Simulation summary

With DFT (LDA), we obtain for tetragonal Cu2 Ga1 Mn1 (P4/mmm) (remark: not the ground state; doubtful: it relaxed to a cell whose proportions differ from the given one's by over 8%) a DOS within ~0.2 eV of EF of 0.579 states/eV per atom, a Fermi-surface average of vF of 3.127 10⁵ m/s, a spin polarization near the Fermi level of -53.89 %, a maximum local spin moment of 2.158 Bohr magnetons and a total-energy difference E − E_Fm-3m of -43.37 meV per atom. With DFT-r2SCAN, we obtain for tetragonal Te4 Zr5 (I4/m) a volume per atom of 25.4 Å³ per atom. When it is measured, the volume is 24.74 Å³/atom (293 K, diffraction). Calculations on BaPbTi2O6 (Amm2) (at 10 GPa) with DFT-r2SCAN yield a volume per atom of 11.9 Å³ per atom. Calculations on hexagonal Pb1 Pd2 (P6_3/mmc) with r2SCAN-L yield a heat of formation of -0.22 eV per atom.